First-principles data

Fe2SeTe in C222
functional: PBEsol
atomic volume: 21.7 A^3/atom

cubic Ga₂LiPd in Fm-3m, under 5 GPa pressure
functional: r2SCAN
atomic volume: 13.6 A^3/atom
observed: Ga2LiPd (Fm-3m) at ambient pressure: volume = 13.87 Å³/atom (diffraction)

orthorhombic ordered Hf₀.₂Ti₀.₈N in Immm
functional: PBE
atomic volume: 10.1 A^3/atom

rhombohedral sodium tetrafluoroscandate in R-3m
functional: PBE
atomic volume: 12.7 A^3/atom
observed: NaScF4 (P31): volume = 12.50 Å³/atom (293 K, diffraction)

bilayer iridate Ir₂O₇Sr₃ in Ccce, -2% [100] uniaxial strain
functional: r2SCAN
atomic volume: 13.1 A^3/atom

tetragonal Ba₃O₉Sn₂Zr in P4/mmm, under 6 GPa pressure
functional: rigid-ion Morse (force field)
atomic volume: 13.8 A^3/atom

rhombohedral copper antimony diselenide in R3m, under 1 GPa pressure
functional: MACE-MPA-0 (machine-learned potential)
atomic volume: 26.2 A^3/atom

W4Mo in R-3m, -1% biaxial strain in the (0001) plane
functional: EAM (force field)
atomic volume: 15.7 A^3/atom

hexagonal zirconium(III) nitride in P6₃/mmc, biaxially strained by +0.8% in the (0001) plane
functional: PET-OMAD-S (machine-learned potential)
atomic volume: 11.9 A^3/atom
observed: unstrained ZrN (Fm-3m): volume = 11.99 Å³/atom (diffraction)

YPbPI2 in P-6m2
functional: r²SCAN+rVV10
atomic volume: 42.9 A^3/atom

zinc-blende carborundum, +1.5% [110] uniaxial strain
functional: GFN1-xTB (tight binding)
atomic volume: 11.4 A^3/atom
observed: unstrained SiC (F-43m): volume = 10.35 Å³/atom (diffraction)

CsCl-type ruthenium monoaluminide
functional: PBE
atomic volume: 13.5 A^3/atom
observed: volume = 13.39 Å³/atom (diffraction)